Relaxed structures from a DFT study of Bi on Si's site in HfSiO4 (I41/amd)

They can include metastable forms and reference structures, such as a clean host or a free molecule. Learned potentials proposed many of the starting structures, and made any amorphous part.

A periodic cell (BiHf42O168Si41, charge -4, atomic moments summing to 0.8 μB), relaxed in r2SCAN with forces of up to 0.18 eV/Å left:
252
Lattice="-13.1625 0 5.9708 -6.5812 -13.1625 0 3.2906 3.2906 14.927" pbc="T T T"
O -4.484 -8.178 0.331
Si -3.287 -4.905 0.761
O -6.466 -10.188 0.952
O -10.108 -12.662 1.779
O -3.282 -6.128 1.839
O -3.289 -3.679 1.826
O -9.357 -10.472 2.195
Si -6.571 -4.93 2.245
Hf -3.294 -1.516 2.203
Bi -7.364 -11.623 2.567
O -5.363 -1.652 2.648
O -1.215 -1.614 2.639
O -7.803 -8.226 2.684
O -5.35 -8.204 2.679
O -7.775 -4.914 3.34
O -5.354 -4.917 3.325
O -11.995 -11.467 3.352
Si -6.575 -8.228 3.742
Hf -9.858 -4.965 3.726
Hf -3.286 -4.914 3.725
Si -6.568 -1.64 3.738
Hf -9.946 -11.53 3.902
O -9.838 -2.872 4.123
O -9.968 -9.427 4.234
O -9.879 -6.978 4.202
O -3.284 -6.99 4.166
O -3.283 -2.88 4.168
O -3.35 -0.458 4.171
O -13.154 -9.438 4.833
O -13.127 -7.014 4.807
O -6.584 -6.985 4.812
O -6.561 -2.852 4.821
O -6.564 -0.422 4.816
O -0.05 -0.45 4.848
O -6.53 -9.379 4.901
Hf -13.191 -11.51 5.249
Hf -13.154 -4.935 5.243
Hf -6.577 -4.934 5.231
Si -9.845 -1.671 5.218
Si -3.3 -1.673 5.241
Hf -6.509 -11.476 5.311
Si -9.891 -8.194 5.258
O -17.594 -11.438 5.567
O -11.082 -4.925 5.649
O -2.068 -4.936 5.649
O -15.217 -11.512 5.677
O -8.675 -11.529 5.704
O -8.643 -4.915 5.657
O -4.504 -4.933 5.653
O -11.139 -11.539 5.755
O -15.224 -8.222 6.304
O -8.666 -8.212 6.335
O -4.489 -8.203 6.34
O -11.042 -1.764 6.296
O -4.51 -1.658 6.332
O -2.088 -1.653 6.327
O -8.624 -1.645 6.292
O -11.093 -8.196 6.362
Hf -13.127 -1.574 6.634
Si -16.47 -11.506 6.732
Hf -13.166 -8.231 6.737
Hf -6.58 -8.21 6.732
Si -9.866 -4.922 6.726
Si -3.285 -4.937 6.723
Hf -6.58 -1.646 6.737
O -19.342 -12.875 6.822
Si -9.878 -11.522 6.78
O -13.168 -6.173 7.146
O -6.583 -6.142 7.138
O -13.15 -3.744 7.118
O -6.579 -3.714 7.141
O -13.178 -10.301 7.159
O -6.605 -10.268 7.206
O -6.599 0.419 7.156
O -0.02 0.419 7.185
O -16.469 -10.295 7.818
O -9.876 -10.297 7.844
O -3.274 -6.152 7.802
O -9.872 -6.144 7.802
O -9.852 -3.717 7.818
O -3.284 -3.72 7.801
O -9.873 0.417 7.779
O -3.293 0.422 7.852
Si -13.178 -11.524 8.234
Hf -16.484 -8.229 8.217
Hf -9.873 -8.217 8.23
Hf -3.289 -8.223 8.238
Si -13.158 -4.936 8.206
Si -6.579 -4.93 8.224
Hf -3.293 -1.65 8.23
Hf -9.89 -1.628 8.215
Si -0.009 1.649 8.239
O -14.392 -8.231 8.637
O -7.804 -8.208 8.643
O -5.363 -8.215 8.636
O -7.799 -1.664 8.63
O -1.223 -1.657 8.637
O -5.367 -1.649 8.645
O -11.955 -8.234 8.651
O -11.925 -1.663 8.655
O -14.373 -11.528 9.32
O -11.941 -11.525 9.295
O -14.373 -4.937 9.291
O -11.945 -4.945 9.289
O -7.798 -4.935 9.294
O -5.351 -4.934 9.277
O -1.222 1.636 9.323
O 1.225 1.645 9.288
O -18.472 -11.664 9.527
Hf -16.55 -11.515 9.748
Si -13.179 -8.236 9.719
Si -6.582 -8.222 9.716
Hf -9.865 -4.927 9.704
Hf -3.285 -4.937 9.698
Si -6.59 -1.655 9.718
Si -13.166 -1.638 9.698
Si 0.002 -1.645 9.705
Hf -3.296 1.646 9.736
O -16.454 -9.427 10.142
O -9.887 -9.442 10.136
O -9.882 -7.007 10.112
O -3.281 -7.014 10.123
O -9.884 -2.866 10.139
O -3.284 -2.852 10.114
O -9.816 -0.439 10.132
O -3.294 -0.428 10.141
O -6.584 -9.456 10.767
O -13.161 -9.448 10.802
O -13.178 -7.015 10.791
O -6.581 -7.005 10.777
O -13.172 -2.869 10.774
O -6.591 -2.874 10.789
O -6.584 -0.445 10.795
O -0.006 -0.432 10.787
Si -16.449 -8.211 11.213
Si -9.879 -8.216 11.199
Si -3.303 -8.225 11.226
Hf -13.164 -4.936 11.19
Si -9.865 -1.643 11.212
Si -3.292 -1.649 11.211
Hf -6.588 1.619 11.199
Hf 0.007 1.648 11.197
Hf -6.576 -4.946 11.255
O -11.105 -4.982 11.599
O -8.684 -4.907 11.599
O -4.483 -4.895 11.557
O -2.051 -4.891 11.571
O -4.507 1.636 11.613
O -2.078 1.638 11.631
O -17.615 -11.47 11.74
O -15.189 -11.522 11.661
O -15.227 -8.222 12.29
O -11.091 -8.206 12.281
O -8.658 -8.222 12.255
O -4.535 -8.211 12.265
O -8.657 -1.672 12.302
O -4.509 -1.657 12.283
O -11.095 -1.598 12.274
O -2.067 -1.639 12.276
Si -3.277 -4.896 12.646
Hf -13.157 -8.237 12.705
Hf -6.569 -8.236 12.725
Si -9.894 -4.922 12.682
Hf -6.58 -1.734 12.722
Hf -13.167 -1.633 12.684
Hf 0.002 -1.642 12.699
Si -3.3 1.633 12.701
Si -9.799 1.655 12.75
O -6.555 -10.336 13.048
O -6.649 -6.148 13.045
O -13.141 -10.314 13.12
O -13.15 -6.153 13.107
O -6.559 -3.792 13.089
O -13.149 -3.718 13.098
O -6.553 0.401 13.111
O 0.016 0.418 13.114
O -3.289 -6.127 13.658
O -10.017 -3.686 13.716
O -3.261 -3.683 13.725
O -16.381 -10.291 13.824
O -9.912 -10.312 13.772
O -9.809 -6.129 13.776
O -9.824 0.427 13.811
O -3.301 0.415 13.773
Hf -9.828 -8.237 14.18
Si -13.138 -4.932 14.183
Hf -9.869 -1.658 14.199
Hf -3.292 -1.662 14.206
Si -6.562 1.617 14.184
Si 0.001 1.658 14.172
Hf -3.267 -8.225 14.275
Si -6.738 -5.056 14.3
O -7.827 -8.457 14.522
O -14.374 -8.228 14.606
O -11.946 -8.237 14.593
O -5.413 -8.18 14.6
O -5.368 -1.686 14.604
O -11.953 -1.625 14.591
O -7.794 -1.618 14.615
O -1.208 -1.628 14.6
O -7.928 -4.271 15.147
O -14.365 -4.932 15.247
O -5.38 -4.839 15.248
O -1.234 1.632 15.228
O -11.928 -4.939 15.267
O -7.776 1.632 15.265
O -5.354 1.626 15.275
O 1.201 1.708 15.26
O -7.249 -6.366 15.467
Hf -3.316 -4.988 15.606
Si -13.153 -8.236 15.68
Si -6.667 -7.981 15.689
Hf -9.797 -4.922 15.658
Si -6.577 -1.692 15.697
Hf -9.858 1.637 15.682
Hf -3.285 1.649 15.682
O -9.905 -9.456 16.114
O -16.461 -9.445 16.114
O -9.909 -7.029 16.08
O -9.956 -2.856 16.096
O -3.267 -2.836 16.086
O -9.868 -0.442 16.095
O -3.296 -0.411 16.102
O -13.155 -7.012 16.75
O -6.569 -0.442 16.747
O -13.158 -9.456 16.752
O -13.148 -2.861 16.752
O -6.522 -2.859 16.828
Hf -6.554 -5.058 17.098
Si -9.904 -8.227 17.178
Hf -13.132 -4.936 17.155
Si -9.886 -1.652 17.178
Hf -6.573 1.627 17.164
O -11.088 1.554 17.523
O -8.632 -4.981 17.562
O -11.065 -4.936 17.592
O -8.648 1.595 17.55
O -4.502 1.648 17.597
O -15.222 -8.226 18.232
O -8.656 -1.664 18.24
O -11.117 -8.23 18.262
O -11.093 -1.644 18.264
Si -9.884 1.597 18.609
Hf -13.185 -8.22 18.675
Si -9.842 -4.946 18.659
O -13.135 -6.126 19.055
O -13.142 -3.706 19.069
O -6.586 2.849 19.08
O -9.949 2.846 19.585
O -9.866 0.396 19.701
Si -13.151 -4.922 20.151
O -11.942 -1.647 20.577

A periodic cell (BiHf42O168Si41, charge +1), relaxed in r2SCAN with forces of up to 0.21 eV/Å left:
252
Lattice="-13.1625 0 5.9708 -6.5812 -13.1625 0 3.2906 3.2906 14.927" pbc="T T T"
O -4.51 -8.193 0.317
Si -3.287 -4.937 0.745
O -6.556 -12.878 0.791
O -6.544 -10.199 0.846
O -9.801 -12.722 1.84
O -3.293 -6.154 1.825
O -3.279 -3.718 1.825
Bi -6.654 -11.572 2.233
Si -6.578 -4.905 2.244
Hf -3.285 -1.646 2.241
O -7.789 -8.299 2.645
O -5.374 -8.266 2.645
O -1.202 -1.58 2.641
O -5.355 -1.632 2.657
O -11.994 -11.522 3.311
O -7.794 -4.924 3.32
O -5.361 -4.918 3.316
O -7.944 -11.481 3.692
Si -6.581 -8.239 3.741
Hf -9.868 -4.941 3.73
Hf -3.292 -4.936 3.732
Si -6.575 -1.64 3.734
Hf -10.009 -11.515 3.8
O -9.856 -7.02 4.142
O -3.308 -7.012 4.142
O -9.853 -2.868 4.138
O -3.269 -2.852 4.139
O -9.918 -9.45 4.164
O -3.324 -0.42 4.164
O -13.169 -9.464 4.811
O -13.164 -7.036 4.805
O -6.587 -7.005 4.796
O -6.581 -2.857 4.811
O -6.584 -0.425 4.815
O 0.006 -0.417 4.829
O -6.579 -9.435 4.856
Hf -13.206 -11.526 5.244
Si -9.88 -8.227 5.234
Hf -13.161 -4.99 5.211
Hf -6.584 -4.932 5.22
Si -9.869 -1.651 5.215
Si -3.292 -1.644 5.233
Hf -6.576 -11.505 5.413
O -17.675 -11.517 5.59
O -11.093 -4.947 5.636
O -8.66 -4.936 5.635
O -4.51 -4.923 5.63
O -2.075 -4.929 5.629
O -15.25 -11.528 5.658
O -11.123 -11.517 5.663
O -8.668 -11.515 5.788
O -15.243 -8.247 6.303
O -11.097 -8.217 6.312
O -8.664 -8.235 6.315
O -4.509 -8.231 6.308
O -11.089 -1.691 6.288
O -4.51 -1.657 6.309
O -8.661 -1.626 6.306
O -2.074 -1.631 6.311
Si -16.486 -11.517 6.71
Hf -13.168 -8.249 6.72
Hf -6.588 -8.211 6.726
Si -9.876 -4.937 6.716
Si -3.292 -4.929 6.706
Hf -13.154 -1.786 6.658
Hf -6.582 -1.651 6.721
Si -9.925 -11.514 6.777
O -13.163 -10.312 7.141
O -13.166 -6.188 7.128
O -6.588 -6.149 7.12
O -13.165 -3.773 7.141
O -6.594 -3.718 7.123
O -6.577 0.422 7.139
O -6.574 -10.292 7.194
O 0.012 0.422 7.188
O -16.51 -10.308 7.8
O -9.933 -10.293 7.843
O -9.874 -6.15 7.8
O -3.293 -6.147 7.777
O -9.88 -3.718 7.795
O -3.289 -3.715 7.79
O -9.956 0.438 7.804
O -3.354 0.427 7.84
Si -13.144 -11.527 8.217
Hf -16.459 -8.229 8.207
Hf -9.881 -8.22 8.223
Hf -3.292 -8.222 8.191
Si -13.164 -4.988 8.22
Si -6.589 -4.934 8.202
Hf -9.869 -1.647 8.207
Hf -3.294 -1.642 8.221
Si 0.004 1.644 8.263
O -14.388 -8.242 8.624
O -11.954 -8.235 8.63
O -7.803 -8.221 8.626
O -5.369 -8.217 8.623
O -11.956 -1.603 8.609
O -7.804 -1.639 8.623
O -5.37 -1.65 8.624
O -1.214 -1.647 8.622
O -14.365 -11.526 9.285
O -11.948 -11.519 9.315
O -14.381 -4.964 9.292
O -11.948 -4.961 9.293
O -7.803 -4.934 9.284
O -5.37 -4.935 9.272
O -1.225 1.641 9.312
O 1.23 1.645 9.31
O -18.438 -11.478 9.595
Si -13.172 -8.237 9.706
Si -6.585 -8.226 9.703
Hf -9.872 -4.935 9.703
Hf -3.292 -4.918 9.671
Si -13.159 -1.634 9.712
Si -6.586 -1.643 9.703
Si 0.003 -1.648 9.702
Hf -3.294 1.652 9.731
Hf -16.369 -11.518 9.762
O -16.43 -9.447 10.128
O -9.867 -9.437 10.134
O -9.876 -7.005 10.12
O -3.296 -6.998 10.077
O -9.885 -2.857 10.111
O -3.292 -2.845 10.102
O -9.849 -0.427 10.126
O -3.283 -0.418 10.13
O -13.168 -9.451 10.788
O -6.587 -9.443 10.784
O -13.17 -7.018 10.782
O -6.593 -7.007 10.78
O -13.164 -2.863 10.771
O -6.59 -2.859 10.78
O -6.58 -0.427 10.784
O 0.001 -0.433 10.783
Si -3.302 -8.22 11.133
Si -16.455 -8.224 11.196
Si -9.874 -8.217 11.202
Hf -13.162 -4.946 11.195
Hf -6.585 -4.931 11.183
Si -9.869 -1.648 11.2
Si -3.288 -1.64 11.195
Hf -6.55 1.642 11.211
Hf 0.007 1.639 11.205
O -15.205 -11.524 11.626
O -11.09 -4.934 11.607
O -8.658 -4.934 11.603
O -4.513 -4.885 11.565
O -2.071 -4.883 11.564
O -4.493 1.652 11.623
O -2.063 1.658 11.623
O -17.644 -11.526 11.715
O -4.521 -8.21 12.214
O -15.239 -8.218 12.275
O -11.09 -8.221 12.279
O -8.657 -8.217 12.283
O -8.653 -1.653 12.28
O -11.086 -1.643 12.28
O -4.505 -1.636 12.273
O -2.072 -1.643 12.276
Si -3.291 -4.884 12.632
Hf -13.164 -8.228 12.687
Hf -6.598 -8.222 12.677
Si -9.871 -4.937 12.684
Hf -13.159 -1.659 12.7
Hf 0.002 -1.652 12.682
Hf -6.579 -1.649 12.688
Si -9.821 1.64 12.732
Si -3.274 1.661 12.698
O -13.143 -10.303 13.105
O -6.56 -10.303 13.099
O -13.157 -6.153 13.092
O -6.577 -6.153 13.094
O -13.16 -3.721 13.092
O -6.584 -3.721 13.093
O -6.563 0.426 13.104
O -0.009 0.424 13.099
O -3.291 -6.127 13.649
O -3.29 -3.688 13.746
O -16.401 -10.301 13.791
O -9.863 -10.288 13.775
O -9.869 -6.152 13.765
O -9.867 -3.724 13.766
O -9.819 0.418 13.799
O -3.275 0.442 13.771
Hf -3.288 -8.219 13.992
Hf -9.881 -8.22 14.18
Si -13.158 -4.939 14.172
Si -6.58 -4.936 14.174
Hf -9.863 -1.659 14.188
Hf -3.286 -1.611 14.172
Si -6.561 1.643 14.183
Si 0.008 1.64 14.178
O -14.382 -8.225 14.585
O -11.949 -8.226 14.591
O -7.799 -8.23 14.607
O -5.356 -8.22 14.574
O -11.941 -1.657 14.595
O -7.786 -1.662 14.593
O -5.354 -1.645 14.593
O -1.214 -1.641 14.594
O -14.377 -4.937 15.242
O -5.359 -4.914 15.246
O 1.232 1.604 15.246
O -7.79 -4.952 15.263
O -11.944 -4.936 15.253
O -7.774 1.642 15.261
O -5.346 1.641 15.261
O -1.201 1.668 15.267
Hf -3.289 -4.84 15.612
Si -13.168 -8.228 15.666
Si -6.57 -8.226 15.666
Hf -9.872 -4.941 15.666
Si -6.57 -1.655 15.672
Hf -9.849 1.622 15.672
Hf -3.281 1.658 15.678
O -16.461 -9.457 16.071
O -9.894 -9.44 16.088
O -9.893 -7.011 16.083
O -9.867 -2.883 16.086
O -3.292 -2.831 16.091
O -9.866 -0.459 16.081
O -3.284 -0.407 16.087
O -13.164 -9.445 16.746
O -13.165 -7.01 16.744
O -13.159 -2.864 16.75
O -6.534 -7.021 16.766
O -6.565 -2.872 16.753
O -6.573 -0.44 16.752
Si -9.918 -8.225 17.159
Hf -13.16 -4.935 17.152
Hf -6.581 -4.938 17.168
Si -9.868 -1.668 17.164
Hf -6.566 1.636 17.156
O -8.642 1.577 17.541
O -11.087 -4.953 17.573
O -8.653 -4.957 17.577
O -11.084 1.572 17.553
O -4.497 1.651 17.579
O -15.239 -8.212 18.175
O -11.084 -1.666 18.245
O -8.651 -1.673 18.243
O -11.118 -8.226 18.251
Hf -13.172 -8.229 18.643
Si -9.861 1.585 18.612
Si -9.873 -4.961 18.652
O -13.174 -6.154 19.062
O -13.152 -3.721 19.063
O -6.592 2.856 19.061
O -9.861 2.85 19.592
O -9.86 0.387 19.723
Si -13.162 -4.936 20.141
O -11.942 -1.654 20.563

A periodic cell (BiHf42O168Si41, charge +1), relaxed in r2SCAN:
252
Lattice="-13.1625 0 5.9708 -6.5812 -13.1625 0 3.2906 3.2906 14.927" pbc="T T T"
O -4.514 -8.191 0.316
Si -3.288 -4.935 0.744
O -6.59 -12.847 0.835
O -6.587 -10.169 0.806
O -9.82 -12.724 1.836
O -3.298 -6.153 1.824
O -3.281 -3.718 1.826
Bi -6.582 -11.49 2.238
Si -6.578 -4.894 2.246
Hf -3.285 -1.645 2.242
O -7.789 -8.285 2.64
O -5.378 -8.284 2.639
O -1.204 -1.592 2.646
O -5.355 -1.628 2.657
O -11.987 -11.514 3.318
O -7.795 -4.922 3.321
O -5.361 -4.917 3.318
O -7.92 -11.528 3.655
Si -6.583 -8.24 3.739
Hf -9.869 -4.938 3.732
Hf -3.29 -4.933 3.731
Si -6.575 -1.637 3.735
Hf -9.986 -11.517 3.797
O -9.857 -7.018 4.142
O -3.31 -7.015 4.138
O -9.86 -2.865 4.14
O -3.274 -2.853 4.142
O -9.902 -9.448 4.161
O -3.318 -0.423 4.162
O -13.171 -9.46 4.811
O -6.584 -9.451 4.836
O -13.164 -7.034 4.808
O -6.583 -7.009 4.797
O -6.578 -2.855 4.811
O -6.585 -0.422 4.816
O 0 -0.427 4.847
Hf -13.203 -11.523 5.242
Si -9.877 -8.226 5.233
Hf -13.162 -4.983 5.215
Hf -6.584 -4.929 5.22
Si -9.869 -1.648 5.217
Si -3.291 -1.645 5.234
Hf -6.584 -11.521 5.412
O -17.689 -11.52 5.608
O -11.092 -4.945 5.636
O -8.658 -4.935 5.636
O -4.51 -4.928 5.629
O -2.074 -4.931 5.628
O -15.256 -11.517 5.655
O -11.123 -11.514 5.664
O -8.678 -11.514 5.761
O -15.247 -8.247 6.305
O -11.094 -8.222 6.311
O -8.659 -8.232 6.311
O -4.51 -8.235 6.304
O -11.089 -1.675 6.292
O -8.66 -1.629 6.307
O -4.51 -1.65 6.31
O -2.074 -1.636 6.312
Si -16.487 -11.519 6.713
Hf -13.166 -8.242 6.719
Hf -6.587 -8.212 6.725
Si -9.875 -4.935 6.716
Si -3.291 -4.929 6.706
Hf -13.156 -1.756 6.662
Hf -6.581 -1.649 6.72
Si -9.922 -11.512 6.772
O -13.163 -10.307 7.138
O -13.167 -6.181 7.129
O -6.588 -6.15 7.119
O -13.16 -3.76 7.137
O -6.592 -3.719 7.122
O -6.581 0.426 7.139
O -6.583 -10.294 7.191
O 0 0.424 7.194
O -16.53 -10.31 7.806
O -9.919 -10.291 7.838
O -9.874 -6.149 7.799
O -3.293 -6.146 7.779
O -9.882 -3.716 7.795
O -3.291 -3.714 7.788
O -9.938 0.438 7.809
O -3.338 0.43 7.836
Si -13.136 -11.522 8.215
Hf -16.456 -8.224 8.207
Hf -9.879 -8.219 8.222
Hf -3.289 -8.222 8.192
Si -13.164 -4.976 8.217
Si -6.589 -4.934 8.201
Hf -9.87 -1.647 8.211
Hf -3.293 -1.638 8.217
Si 0.005 1.647 8.268
O -14.388 -8.243 8.624
O -11.954 -8.23 8.628
O -7.801 -8.219 8.623
O -5.367 -8.219 8.62
O -11.955 -1.59 8.615
O -7.802 -1.638 8.623
O -5.37 -1.646 8.623
O -1.212 -1.648 8.623
O -14.352 -11.518 9.289
O -11.937 -11.516 9.308
O -14.382 -4.955 9.288
O -11.947 -4.954 9.291
O -7.803 -4.932 9.283
O -5.37 -4.934 9.271
O -1.219 1.647 9.322
O 1.236 1.648 9.309
O -18.411 -11.531 9.629
Hf -9.869 -11.508 9.727
Si -13.17 -8.234 9.705
Si -6.583 -8.223 9.701
Hf -9.873 -4.932 9.703
Hf -3.291 -4.914 9.671
Si -13.16 -1.632 9.714
Si -6.585 -1.639 9.703
Si 0.004 -1.645 9.703
Hf -16.345 -11.519 9.77
O -16.429 -9.448 10.128
O -9.867 -9.433 10.132
O -9.874 -7.002 10.118
O -3.294 -6.993 10.08
O -9.886 -2.855 10.113
O -3.291 -2.841 10.101
O -9.839 -0.426 10.132
O -3.283 -0.415 10.127
O -13.164 -9.448 10.788
O -6.586 -9.44 10.782
O -13.171 -7.016 10.781
O -6.588 -7.005 10.778
O -13.161 -2.865 10.77
O -6.589 -2.856 10.78
O -6.579 -0.423 10.784
O 0.004 -0.429 10.784
Si -3.299 -8.219 11.132
Si -16.454 -8.225 11.196
Si -9.874 -8.214 11.202
Hf -13.161 -4.943 11.191
Hf -6.585 -4.928 11.182
Si -9.867 -1.647 11.204
Si -3.287 -1.636 11.193
Hf -6.542 1.645 11.211
Hf 0.011 1.643 11.209
O -15.2 -11.522 11.629
O -11.088 -4.933 11.606
O -8.657 -4.931 11.602
O -4.512 -4.875 11.561
O -2.07 -4.876 11.561
O -4.489 1.658 11.621
O -2.061 1.659 11.623
O -17.648 -11.524 11.731
O -4.519 -8.222 12.21
O -15.238 -8.218 12.274
O -11.089 -8.216 12.28
O -8.657 -8.213 12.283
O -8.65 -1.652 12.282
O -11.085 -1.64 12.283
O -4.503 -1.631 12.273
O -2.071 -1.636 12.274
Si -3.291 -4.879 12.627
Hf -13.163 -8.225 12.688
Hf -6.598 -8.221 12.678
Si -9.87 -4.934 12.683
Hf -13.16 -1.66 12.698
Hf -6.578 -1.647 12.688
Hf 0.004 -1.648 12.684
Si -9.817 1.64 12.736
Si -3.272 1.666 12.699
O -13.141 -10.3 13.105
O -6.564 -10.299 13.1
O -13.156 -6.152 13.091
O -6.572 -6.149 13.091
O -13.158 -3.721 13.091
O -6.585 -3.717 13.091
O -6.558 0.429 13.104
O 0.001 0.428 13.1
O -3.293 -6.129 13.632
O -3.29 -3.682 13.741
O -16.394 -10.3 13.794
O -9.859 -10.283 13.776
O -9.868 -6.149 13.765
O -9.866 -3.722 13.767
O -9.812 0.419 13.804
O -3.276 0.449 13.772
Hf -3.301 -8.228 13.99
Hf -9.879 -8.215 14.185
Si -13.157 -4.938 14.172
Si -6.581 -4.932 14.17
Hf -9.862 -1.657 14.189
Hf -3.285 -1.6 14.169
Si -6.558 1.646 14.184
Si 0.008 1.644 14.178
O -14.379 -8.222 14.586
O -11.947 -8.222 14.593
O -7.8 -8.222 14.607
O -5.363 -8.226 14.563
O -11.941 -1.653 14.595
O -7.785 -1.657 14.595
O -5.352 -1.644 14.594
O -1.215 -1.637 14.592
O -14.376 -4.933 15.241
O -5.36 -4.902 15.242
O -7.789 -4.952 15.261
O -11.943 -4.934 15.254
O -7.771 1.642 15.263
O -5.344 1.647 15.264
O 1.228 1.614 15.251
O -1.202 1.664 15.266
Hf -3.292 -4.811 15.603
Si -13.167 -8.225 15.668
Si -6.57 -8.227 15.665
Hf -9.87 -4.939 15.666
Si -6.569 -1.651 15.673
Hf -9.846 1.626 15.675
Hf -3.279 1.665 15.681
O -16.456 -9.452 16.064
O -9.886 -9.435 16.091
O -9.888 -7.006 16.088
O -9.864 -2.879 16.085
O -3.288 -2.818 16.091
O -9.866 -0.453 16.087
O -3.284 -0.398 16.088
O -13.164 -9.442 16.748
O -13.168 -7.008 16.747
O -6.521 -7.021 16.763
O -13.157 -2.86 16.752
O -6.566 -2.869 16.754
O -6.57 -0.437 16.754
Si -9.91 -8.22 17.163
Hf -13.161 -4.931 17.152
Hf -6.582 -4.936 17.165
Si -9.867 -1.666 17.166
Hf -6.565 1.64 17.159
O -8.64 1.589 17.548
O -8.651 -4.955 17.579
O -11.087 -4.946 17.574
O -11.08 1.588 17.555
O -4.498 1.655 17.582
O -15.241 -8.223 18.18
O -11.083 -1.666 18.246
O -8.65 -1.672 18.245
O -11.115 -8.224 18.252
Hf -13.171 -8.226 18.645
Si -9.859 1.589 18.617
Si -9.873 -4.957 18.653
O -13.178 -6.153 19.063
O -13.154 -3.718 19.063
O -6.591 2.861 19.066
O -9.863 2.838 19.622
O -9.86 0.389 19.723
Si -13.164 -4.934 20.141
O -11.942 -1.653 20.564

A periodic cell (BiHf16O64Si15, charge -3), relaxed in r2SCAN with forces of up to 0.35 eV/Å left:
96
Lattice="6.5812 -6.5812 5.9708 6.5812 6.5812 5.9708 -6.5812 -6.5812 5.9708" pbc="T T T"
O 1.185 -1.726 2.627
O -1.255 -1.695 2.658
Si -0.035 -1.628 3.724
Hf 3.331 1.724 3.846
O 3.241 -2.836 4.132
O 3.23 -0.41 4.159
O -0.039 -2.873 4.798
O -0.043 -0.479 4.883
Si 3.257 -1.635 5.226
Hf -0.12 -4.93 5.253
O -4.547 -4.977 5.519
O 4.366 -4.824 5.55
O -2.19 -4.947 5.678
O 1.979 -4.94 5.676
O 4.506 1.634 5.691
O 2.067 1.469 5.803
O 2.056 -1.665 6.305
O 4.481 -1.654 6.289
Hf 6.499 4.871 6.608
O 6.043 -6.355 6.682
Si 3.241 -4.938 6.716
Hf 6.555 -1.823 6.727
Hf -0.031 -1.648 6.694
Si -3.488 -4.994 6.811
Si 3.3 1.585 6.795
O 6.538 -3.777 6.994
O -0.059 -3.742 7.13
O 6.532 2.799 7.126
O -0.05 -6.168 7.151
O 6.547 0.368 7.161
O -3.032 -6.229 7.831
O 3.284 -6.186 7.756
O -3.212 -3.703 7.812
O 3.268 -3.734 7.8
O 3.277 2.831 7.834
O 3.359 0.375 7.865
Hf -3.293 -8.238 8.223
Hf 3.278 -8.247 8.219
Bi 7.307 -5.547 8.247
Si -0.009 -4.947 8.228
Hf 3.284 -1.692 8.223
Si 6.535 1.595 8.219
O -1.234 -8.262 8.629
O 1.203 -8.222 8.612
O 1.221 -1.776 8.564
O -1.221 -1.687 8.578
O 5.342 -1.696 8.625
O 7.782 -1.668 8.681
O 1.222 -4.958 9.278
O -1.187 -4.922 9.345
O 5.325 1.64 9.314
O 7.747 1.64 9.302
O 5.289 -4.76 9.481
Si 0.008 -1.73 9.628
Si -0.009 -8.24 9.691
Hf 3.398 -4.944 9.738
Si 6.536 -1.651 9.724
Hf 9.797 1.657 9.715
O 8.008 -4.201 9.774
Hf 3.24 1.624 9.755
O 3.255 -9.447 10.118
O 3.273 -7.03 10.123
O 10.065 -2.799 10.124
O 3.283 -0.466 10.122
O 3.208 -2.878 10.153
O 9.844 -0.402 10.166
O 0.084 -0.476 10.593
O -0.031 -9.466 10.726
O -0.017 -7.035 10.77
O -0.022 -2.909 10.759
O 6.531 -0.388 10.765
O 6.386 -2.748 10.903
Hf 6.559 -4.861 11.135
Hf -0.109 -11.566 11.175
Si 3.258 -8.242 11.203
Hf 0.015 -5.005 11.209
Si 3.247 -1.659 11.213
Si 9.846 -1.636 11.21
O 2.035 -4.972 11.649
O 4.473 -4.971 11.72
O 8.599 -1.678 12.244
O 2.044 -8.261 12.281
O 4.47 -8.227 12.276
O 11.013 -1.771 12.309
O 4.444 -1.684 12.308
O 2.027 -1.601 12.285
Si 3.237 -4.971 12.733
Hf 6.524 -1.647 12.692
O 6.533 -6.199 13.136
O 6.553 -3.723 13.111
O 3.216 -6.183 13.811
O 3.217 -3.735 13.788
Hf 3.276 -8.271 14.19
Si 6.542 -4.959 14.164
O 5.305 -4.943 15.23
O 7.773 -4.939 15.207
